Simulation summary

cubic BaCu in Pm3̄m, No. 221 was studied in GGA-PBE, where its computed bandgap equals 0.00 eV.

Within PBE+D3, trigonal Te in P3₁21, No. 152 (uniaxial [11̄00] strain of +1%) is found to have an average volume per atom of 33.8 Å³ per atom. Experiment gives unstrained Te (P3121) a volume of 34.00 Å³/atom (diffraction).

Within LDA, cubic TcO₃ in Pm3̄m, No. 221 is found to have an average volume per atom of 12.7 Å³ per atom.

rhombohedral LiLuO₂ in R3̄m, No. 166 was studied in GGA-PBEsol, where its electron effective mass equals 0.77 m_e.

Within LDA, marcasite FeS₂ ((001) in-plane biaxial strain of +2%, no out-of-plane cell relaxation) is found to have an elastic strain energy of 13.29 meV atom⁻¹ and a mean in-plane stress σ_∥ (positive = tensile) of 8.136 GPa.

Within HSE06@PBE, CdHgZn3Te5 in Cm (+3% uniaxial strain along [001], other dimensions held) is found to have a computed smallest direct gap of 1.274 eV.

Within GGA-PBEsol, rhombohedral Pd₅PbSi in R3m, No. 160 is found to have an electronic DOS in a window of about ±0.2 eV centered on the Fermi energy of 0.502 states/eV per atom.

Within WC, CoNiAl2 in P2/m (+1.5% biaxial strain in the (010) plane) is found to have an electronic DOS in a window of about ±0.2 eV centered on the Fermi energy of 0.701 states/eV per atom, a ⟨v_F⟩ of 3.378 10⁵ m/s, a spin polarisation of the electronic states near the Fermi level of -36.78 % and a maximum spin magnetic moment on a single atom of 0.736 μ_B.

cubic RbKTiCl₆ in F4̄3m, No. 216 (uniaxial [001] strain of +0.5%) was studied in GGA-PBE, where its computed bandgap equals 2.12 eV.

Within GGA-PBE, tetragonal ScCr₄As₂ in P4₂/mnm, No. 136 is found to have an E_form of -0.27 eV atom⁻¹.

Within GGA-PBEsol, orthorhombic SbNbO₄ in Cmmm, No. 65 (at 4 GPa) is found to have a length of lattice vector a of 6.969 Å, a b-axis lattice constant of 7.052 Å, a c lattice constant of 3.166 Å, a crystal density of 5.948 g/cm3, a nearest-neighbor distance averaged over all atoms of 2.016 Å and a shortest Nb–neighbor distance in the first coordination shell of 1.937 Å. When SbNbO4 (stibiocolumbite, Pna21) at ambient pressure is measured, the density is 5.68 g/cm³.

Within GGA-PBEsol, orthorhombic SnGe₂SiO₈ in Imm2, No. 44 is found to have an electron effective mass of 0.25 m_e.

Within LDA, cuprite-type Ag₂O (+0.8% (001) biaxial strain) is found to have a lowest optical phonon frequency at Γ (imaginary shown as negative) of 29.80 cm^-1.

GaAl2N3 in P3m1 was studied in GGA-PBE, where its computed smallest direct gap equals 2.829 eV. In the lab, GaAl2N3 (alloy, P63mc) shows a band gap of 4.87 eV (film, optical transmittance and reflectance).

SiGe in Pmma was studied in GGA-PBEsol, where its average volume per atom equals 21.4 Å³ per atom.

tetragonal Pb₂ZrTiO₆ in I4mm, No. 107 (-2.4% (001) biaxial strain) was studied in r²SCAN, where its length of lattice vector a equals 5.556 Å, its crystal density equals 7.869 g/cm3 and its nearest-neighbor distance averaged over all atoms equals 2.027 Å.

trigonal TaSi₂CGe₂ in P3m1, No. 156 was studied in GGA-PBEsol, where its E_form equals 0.26 eV atom⁻¹.

Within GGA-PBEsol, rhombohedral CaPbC₂O₆ in R3̄, No. 148 is found to have an E_form of -1.90 eV atom⁻¹.

Ni4GeSi3 in R3 (+1% biaxial strain in the (0001) plane, other dimensions held) was studied in GGA-PBE, where its computed bandgap equals 0.00 eV.

Within PET-OMAD-S (machine-learned potential), hexagonal K₆ZnS₄ in P6₃mc, No. 186 is found to have an E_form of -1.10 eV atom⁻¹.

trigonal SiC in P3m1, No. 156 was studied in non-SCC DFTB (tight binding), where its average volume per atom equals 10.5 Å³ per atom. Experiment gives SiC (24-layer polytype, R3m) a volume of 10.37 Å³/atom (diffraction).

rhombohedral PbHgTe₂ in R3m, No. 160 was studied in HSE06@PBE, where its computed bandgap equals 0.89 eV.

Within GGA-PBE, perovskite RbMnF3 in Pm-3m is found to have a computed bandgap of 2.85 eV.

tetragonal Ba₂ZrPbO₆ in I4/m, No. 87 (+1.6% (001) biaxial strain) was studied in GGA-PBEsol, where its static dielectric constant equals 40.2.

trigonal TaMoS₂Te₂ in P3m1, No. 156 ((0001) in-plane biaxial strain of +2.4%, no out-of-plane cell relaxation) was studied in PBE+D3(BJ), where its nearest-neighbor distance averaged over all atoms equals 2.563 Å, its shortest Mo–neighbor distance in the first coordination shell equals 2.452 Å and its first-shell Mo bond distance (max.) equals 2.735 Å.

Within GGA-PBEsol, w-InN is found to have a lowest optical phonon frequency at Γ (imaginary shown as negative) of 83.58 cm^-1.

Within r²SCAN, an isolated sheet of NiO₈Cl₂ (strained +1% along both in-plane axes) is found to have a maximum spin magnetic moment on a single atom of 1.706 μ_B.

Within rev-vdW-DF2, orthorhombic CdSnSbBi in Pmm2, No. 25 (-1% (100) biaxial strain) is found to have an electronic DOS in a window of about ±0.2 eV centered on the Fermi energy of 0.464 states/eV per atom, a ⟨v_F⟩ of 6.895 10⁵ m/s and a mean in-plane stress σ_∥ (positive = tensile) of -0.429 GPa.

Within LDA+U, orthorhombic Pb₂ScTaO₆ in Amm2, No. 38 is found to have a computed smallest direct gap of 2.574 eV.

Within PBE0, rutile TiO2 in P42/mnm (at 12 GPa) is found to have a computed bandgap of 4.15 eV. As measured, TiO2 (rutile, P42/mnm) at ambient pressure has a band gap of 3.0 eV.

Within LDA, hexagonal MgZn in P6̄m2, No. 187 (-0.75% (0001) biaxial strain) (remark: without LO-TO splitting) is found to have a highest optical phonon frequency at Γ of 269 cm^-1.

Within PBE+U, hexagonal Cd₄FeGaO₇ in P6₃/mmc, No. 194 is found to have an average volume per atom of 14.4 Å³ per atom.